Calculated properties

* δ-GaSe, two-dimensional (2D) nanosheet, 2 layers: PBE+D4 valence band maximum below the vacuum level 5.54 eV [experiment: GaSe (P-6m2): ionisation energy 5.4 eV (ultraviolet photoemission in ultrahigh vacuum)]
* M'-type O4TaY, (010) surface, 16.3 Å film: GGA-PBE valence band maximum below the vacuum level 7.65 eV
* α-Ga2O3 (R-3c), (0001) surface, 9.0 Å film: PBE+D3 valence band maximum below the vacuum level 6.89 eV
* GeMgN2 (P3m1), (11-20) surface, 6.5 Å film: GGA-PBE valence band maximum below the vacuum level 5.08 eV
* α-CsHF2 (I4/mcm), (100) surface, 12.2 Å film: HSE06@PBE valence band maximum below the vacuum level 9.32 eV
* BaO6SrZr2 (I-42m), (100) surface, 11.8 Å film: GGA-PBE valence band maximum below the vacuum level 5.76 eV
* AlGa2In3S6, two-dimensional (2D) nanosheet: HSE06 (remark: doubtful) valence band maximum below the vacuum level 7.21 eV
* Cu3InO2 (R-3m), (0001) surface, 13.0 Å film: GGA-PBEsol valence band maximum below the vacuum level 4.33 eV
* PbSe2Sn (R-3m), (11-20) surface, 17.3 Å film: r²SCAN valence band maximum below the vacuum level 4.52 eV
* Hf2Sn2Se3S5 (Cm), sheet, 1 layer: GGA-PBE (remark: doubtful) valence band maximum below the vacuum level 6.39 eV
* CaClF (P6_3/mmc), (11-20) surface, 9.8 Å film: GGA-PBE valence band maximum below the vacuum level 6.56 eV
* LiNaO6V2 (C2/c), (001) surface, 8.0 Å film: GGA-PBEsol valence band maximum below the vacuum level 7.45 eV
* ordered Ge0.25Si0.75 (R3m), (11-20) surface, 9.7 Å film, hydrogen-capped: GGA-PBE valence band maximum below the vacuum level 4.63 eV
* Rh2S3, thin film exposing the (0001) face, about 8 Å thick, with Al for the outermost Rh: rSCAN valence band maximum below the vacuum level 6.47 eV
* GeSb4SnTe8 (C2/m), two-dimensional (2D) nanosheet, 2 layers: HSE06@PBE valence band maximum below the vacuum level 4.65 eV
* As6GaIn5 (Cm), (010) surface, 19.5 Å film: r²SCAN valence band maximum below the vacuum level 5.05 eV
* ordered Sc0.5Al0.5N (P3m1), (11-20) surface, 5.0 Å film: GGA-PBEsol valence band maximum below the vacuum level 4.34 eV
* zinc-blende AlAs (F-43m), (110) surface, 8.0 Å film: PBE+D3(BJ) valence band maximum below the vacuum level 5.43 eV [experiment: AlAs (F-43m): ionisation energy 6 eV]
* CGeSiSn (R3m), (11-20) surface, 7.5 Å film: GGA-PBEsol valence band maximum below the vacuum level 4.54 eV
* zinc-blende CSn, (110) surface, 7.1 Å film, hydrogen-capped: GGA-PBEsol valence band maximum below the vacuum level 4.56 eV
* CoSbO4 (Imma), (110) surface, 4.2 Å film: PBE+rVV10L valence band maximum below the vacuum level 5.73 eV
* tetragonal rutile O2Sn, (001) surface, 8.0 Å film: LDA valence band maximum below the vacuum level 6.56 eV [experiment: O2Sn (P42/mnm): ionisation energy 7.9 eV]
* Al2GaInN4 (Cm), (010) surface, 6.5 Å film: PBE0@PBE valence band maximum below the vacuum level 6.72 eV
* InN3Sc2 (P-3m1), (10-10) surface, 11.2 Å film: LDA valence band maximum below the vacuum level 4.13 eV